Crystal	Space group	Case	Method	Remark	Result	lab value
triclinic C26H12Se8	P-1, no. 2	-	rVV10	-	formation enthalpy 0.17 eV atom⁻¹	-
trigonal Sc2Ti3N4	P-3m1, no. 164	biaxially strained by +2% in the (0001) plane	optPBE-vdW	-	cell volume per atom 11.8 A^3/atom	-
VFe	P4/nmm	-	RPA@PBEsol	doubtful: it includes the strain energy of another functional's geometry	formation enthalpy -0.14 eV atom⁻¹	-
CaCuP	Amm2	-	PBEsol	doubtful: it relaxed to a cell whose proportions differ from the given one's by over 8%	computed band gap 0.00 eV	CaCuP (hexagonal, planar Cu-P sheets, P63/mmc): optical gap = 2.5 eV (film, optical transmission and reflection)
rhombohedral Ga4AlPN6	R3, no. 146	-	PBEsol	-	C13 88.79 GPa; C33 372.7 GPa; C44 23.72 GPa; ν_VRH 0.354	-
rhombohedral Ta2Au2C	R-3m, no. 166	-	HSE06	without LO-TO splitting	highest optical phonon frequency at Γ 686 cm-1	-
rock-salt scandium monophosphide	-	-	PBEsol	-	Hill shear modulus 66.55 GPa; E_VRH 164.7 GPa; C11 242.5 GPa; C12 35.48 GPa; C44 49.14 GPa; ν_VRH 0.237	-
orthorhombic TaNb3W2Mo6	Immm, no. 71	9 GPa	SOGGA	-	electronic density of states near the Fermi level (within about 0.4 eV) 0.500 states/eV per atom	-
Ag12In3Bi	Im-3m	-	MS1	-	computed band gap 0.00 eV	-
fcc Ar	Fm-3m	-	r2SCAN+D3(BJ)	-	cell volume per atom 37.1 A^3/atom	-
SnSHCl	R3m	-	r2SCAN+D3(BJ)	-	volumetric mass density 4.384 g/cm3; mean NN distance 2.344 Å; unit-cell parameter a 3.543 Å; c 19.57 Å; ⟨d_NN⟩ (Sn site, 3-fold coordination) 2.076 Å	-
cubic V3Al	Pm-3n, no. 223	biaxially strained by +1.5% in the (001) plane	PBEsol	doubtful	energy difference ΔE with respect to the unstrained lattice -3.424 meV atom⁻¹	-
trigonal Y2Pt4MgGa	P-3m1, no. 164	-	LDA	-	electronic density of states near the Fermi level (within about 0.2 eV) 0.433 states/eV per atom	-
Sr2ZrTaO6	Fm-3m	-1.5% uniaxial strain along [110], other dimensions held	r²SCAN	-	mean NN distance 2.170 Å; shortest Ta–neighbor distance in the first coordination shell 1.987 Å; distance from tantalum to the furthest atom in its first coordination sphere 2.000 Å	-
hexagonal YZnSn	P6_3/mmc, no. 194	ε_biax = +1% in the (0001) plane, all other strains zero	r²SCAN	-	electronic density of states near the Fermi level (within about 0.2 eV) 0.453 states/eV per atom; energy difference ΔE with respect to the unstrained lattice 2.761 meV atom⁻¹; average of the two in-plane principal stresses (tension taken as positive) 1.812 GPa	-
tetragonal carbon bisulfide (CS2)	P4_2/mnm, no. 136	-	r2SCAN+D3(BJ)	doubtful	electron band mass 1.51 m_0	-